DFT results

| formula | symmetry | system | method | remark | computed band gap [eV] | experimental value |
|---|---|---|---|---|---|---|
| Cs₂Rb₂BeAsP | R3m, rhombohedral | +2.25% biaxial strain in the (0001) plane | DD-r²SCANH | - | 2.0 | - |
| chalcopyrite ZnSnP2 | I-42d | +1.6% biaxial strain in the (100) plane | DFT-LDA | - | 0.5 | unstrained ZnSnP2 (chalcopyrite, I-42d): band gap = 1.66 eV (at Γ) |
| Al₂In₂PAsSb₂ | Cm, monoclinic | - | HSE | - | 0.4 | - |
| RbNaCdSnCl₆ | R3, rhombohedral | - | HSE | - | 3.3 | - |
| ZnInSn | P4/nmm, tetragonal | on the lattice of ZnInGa | HSE | - | 0.0 | - |
| KH2N | P21/m | - | GW (G0W0@HSE06) | - | 5.4 | - |
| MgCdSi₂P₄ | I4̄, tetragonal | -2.4% biaxial strain in the (001) plane | HISS | - | 2.7 | - |
| Cd2Hg3S3Se2 | Imm2 | +2.4% biaxial strain in the (001) plane | HSE | - | 0.7 | - |
| CaPb₂Br₂Cl₄ | Cm, monoclinic | - | r²SCAN50 | - | 6.8 | - |
| AlNbO4 | I-4m2 | -2% biaxial strain in the (001) plane | r²SCAN | - | 2.1 | - |
| YCd2AsO6 | R3 | on the lattice of YCd2SbO6 | GGA-PBEsol | - | 1.4 | - |
| Cd₂HgS₂Se | P1, triclinic | - | HSE06+D3(BJ) | - | 1.4 | - |
| TaNiAl | Imma, orthorhombic | on the lattice of TaAgAl | HSEsol | - | 0.0 | - |
| InAlPSb | Pmm2, orthorhombic | - | DFT-LDA | - | 0.2 | - |
| wolframite-type gallium tantalate | - | +1% uniaxial strain along [100], other dimensions held | DD-RSH-CAM | - | 6.4 | unstrained GaTaO4 (P2/c): band gap = 4.61 eV (powder, diffuse reflectance) |
| Tl₃SO₄F | P4̄3m, cubic | on the lattice of Cs3SO4F | DSH | - | 5.1 | - |
| Ti₃Te₂ | I4/mmm, tetragonal | on the lattice of Hf3Te2 | HSE06+D3(BJ) | - | 0.0 | - |
| Al₅N₂AsSb₂ | Cm, monoclinic | - | SCAN+rVV10 | - | 0.0 | - |
| KNaBa2Br6 | R3 | +1.5% biaxial strain in the (0001) plane, other dimensions held | r²SCAN+SOC | - | 5.0 | - |
| Au2AgNiIn2 | C2 | +3% biaxial strain in the (010) plane | HSE | doubtful: it relaxed to a cell whose proportions differ from the given one's by over 8% | 0.0 | - |
| BaB₂PbO₆ | R3̄, rhombohedral | - | HISS | - | 4.8 | - |
| MgHg4Se5 | I-4m2 | - | HISS | - | 0.7 | - |
| Ge₄SSeTe₂ | R3m, rhombohedral | -1% biaxial strain in the (0001) plane | vdW-DF-cx | - | 0.2 | - |
| Ca4Zn2SbAsBi2 | Cm | - | PBE0 | - | 1.3 | - |